First-principles data

Task: estimate the r2SCAN+D3(BJ) result for GaS (space group R-3m).
Answer: computed lowest direct band-gap energy E_dir 2.068 eV
Experiment gives GaS (3-layer polytype, R-3m) a band gap of 2.55 eV (film, room-temperature photoluminescence).

Task: estimate the HSE06@PBE result for PbGeO2 (space group Pnma) (on the lattice of CdGeO2).
Answer: computed lowest direct band-gap energy E_dir 1.987 eV

Task: estimate the HSE06@PBE result for cubic perovskite sodium tantalate.
Answer: computed lowest direct band-gap energy E_dir 4.832 eV
Experiment gives NaTaO3 (orthorhombic perovskite, Pnma) a band gap of 4.0 eV.

Task: estimate the DFT-PBE result for rhombohedral La4Y2O9 (space group R3) (ε_biax = +0.5% in the (0001) plane).
Answer: computed lowest direct band-gap energy E_dir 4.092 eV

Task: estimate the DFT-HSE06 result for a 2D sheet of GaTe (gallium telluride).
Answer: computed lowest direct band-gap energy E_dir 2.386 eV

Q: What does DFT-HSE06 give for c-boron nitride?
A: The computed lowest direct band-gap energy E_dir is 10.49 eV.
Experimentally, BN (hexagonal (layered), P63/mmc) has a smallest direct gap of 6.42 eV (film, 300 K, photocurrent excitation spectroscopy).

Task: estimate the HSE06@PBE result for rhombohedral ordered In0.5Ga0.5N (space group R3m).
Answer: computed lowest direct band-gap energy E_dir 1.185 eV
In experiments on In0.5Ga0.5N (alloy, wurtzite, P63mc), the band gap is 1.75 eV (film, 295 K, optical absorption).

Q: What does r2SCAN+D4 give for tetragonal ordered Mg0.2Hg0.8S (space group I-4)?
A: The computed lowest direct band-gap energy E_dir is 0.565 eV.

Q: What does HSE06@PBE give for orthorhombic Cs2PbSnI6 (space group Pmc21)?
A: The computed lowest direct band-gap energy E_dir is 2.774 eV.
In the lab, Cs2PbSnI6 (alloy, Pnma) shows a band gap of 1.35 eV (film, optical absorption onset).

Q: What does DFT-HSE06 give for tetragonal BaO (barium oxide) (space group P4/nmm) (in the unit cell of PbO)?
A: The computed lowest direct band-gap energy E_dir is 3.850 eV.
Measurements on unstrained BaO (NaCl type, Fm-3m) find a smallest direct gap of 3.98 eV (single crystal, 2 K, direct gap at X point).

Task: estimate the DFT (LDA) result for BiCuSO (space group P4/nmm).
Answer: computed lowest direct band-gap energy E_dir 0.678 eV
Measurements on it find a band gap of 1.1 eV (tetragonal ZrCuSiAs type, powder, 300 K, UV-Vis diffuse reflectance).

Task: estimate the DFT-PBEsol result for rhombohedral BiAlO3 (space group R3m) (ε_biax = +2.4% in the (0001) plane).
Answer: computed lowest direct band-gap energy E_dir 2.881 eV

Task: estimate the revPBE result for layered perovskite LiLaNb2O7 (space group I-4m2).
Answer: computed lowest direct band-gap energy E_dir 1.804 eV

Task: estimate the revPBE result for GaAlN2 (space group R3m) (+4.5% shear strain between [11-20] and [1-100]).
Answer: computed lowest direct band-gap energy E_dir 2.624 eV

Task: estimate the PBEsol0 result for rhombohedral PbTiO3 (lead titanate) (space group R3m) (uniaxially strained by -1% along [0001]).
Answer: computed lowest direct band-gap energy E_dir 4.032 eV

Task: estimate the DFT-PBE result for a 2D sheet of ordered Sn0.5Ge0.5Se0.5Te0.5.
Answer: computed lowest direct band-gap energy E_dir 0.750 eV